DFT results

Q: What does SCAN give for marcasite-type RuP2 (Pnnm)?
A: The a-axis length is 5.095 Å, the unit cell dimension b is 5.882 Å and the cell length c is 2.886 Å.
Measurements on it find a = 5.117, b = 5.891, c = 2.871 Å (diffraction, on the paper's own axes).

Q: What does rVV10 give for cubic perovskite TlMnCl3 (Pm-3m)?
A: The bulk elastic modulus is 40 GPa.

Q: What does optB86b-vdW give for tetragonal Mn₂B?
A: The enthalpy of formation is -0.44 eV per atom.
Measurements on it find a formation enthalpy of -91.6 kJ/mol (tetragonal, 298 K).

Q: What does DFT (LDA) give for MnNi (P4/mmm) (remark: in its own antiferromagnetic order)?
A: The magnetic moment is 0.00 μB per atom.

Task: estimate the rev-vdW-DF2 result for Y₅Sn₃ (P6₃/mcm).
Answer: magnetic moment 0.00 μB per atom

Task: estimate the DFT (PBE) result for rhombohedral perovskite PrAlO₃ (remark: 4f levels left out).
Answer: theoretical energy gap 4.12 eV

Task: estimate the DFT (PBEsol) result for BaV2O6·H2O (P212121).
Answer: bulk elastic modulus 34 GPa

Task: estimate the DFT (r2SCAN) result for L12 Pd₃Pb.
Answer: a-axis length 4.084 Å
Experimentally, Pd3Pb (Pm-3m) has a = 4.021 Å (Cu3Au type, alloy in Pd3Pb + Pd3Pb2 two-phase field, X-ray diffraction).

Q: What does LAK give for EuO (Fm-3m)?
A: The a-axis length is 5.123 Å.
Experimentally, EuO (Fm-3m) has a = 5.144 Å (rock salt, 300 K).

Task: estimate the revPBE+D3 result for Ce₇Ni₃ (P6₃mc) (remark: it relaxed far from the starting structure).
Answer: a-axis length 9.258 Å and cell length c 5.870 Å

Task: estimate the G0W0@r²SCAN result for zircon (ZrSiO₄) (r2SCAN-optimized structure).
Answer: theoretical Eg^dir 7.59 eV

Q: What does DFT (r2SCAN) give for thiospinel MnCr₂S₄?
A: The Mn spin moment is 4.15 Bohr magnetons.
In experiments on it, the ordered moment is 4.7 μB (powder, for Mn, 4.2 K, neutron diffraction).

Q: What does DFT (PBE) give for alpha-CuN₃?
A: The theoretical energy gap is 2.10 eV.
Measurements on CuN3 (I41/a) find a band gap of 4.17 eV.

Q: What does HSEsol give for hcp Cd?
A: The G (polycrystalline average) is 31.0 GPa, the E_iso is 79.2 GPa, the isotropic Poisson's ratio is 0.277, the single-crystal elastic constant C11 is 133 GPa, the single-crystal elastic constant C12 is 43.2 GPa and the single-crystal elastic constant C13 is 42.2 GPa.
When it is measured, the shear modulus is 23 GPa (static), the Young's modulus is 51 GPa (hcp, polycrystal), the Poisson's ratio is 0.3 (hexagonal, polycrystal), the C11 is 110 GPa, the C12 is 39.5 GPa (single crystal, 300 K) and the C13 is 38.3 GPa.

Task: estimate the r²SCAN+rVV10 result for theta-Fe₄Al₁₃ (C2/m).
Answer: longitudinal wave velocity vl 7.83 km s⁻¹, transverse sound speed cT 4.67 km s⁻¹ and ΘD 636 K

Task: estimate the CAM-B3LYP result for monoclinic TlGaSe₂ (geometry: r2SCAN-rVV10).
Answer: theoretical energy gap 4.26 eV
Experimentally, it has a band gap of 1.95 eV (monoclinic, indirect).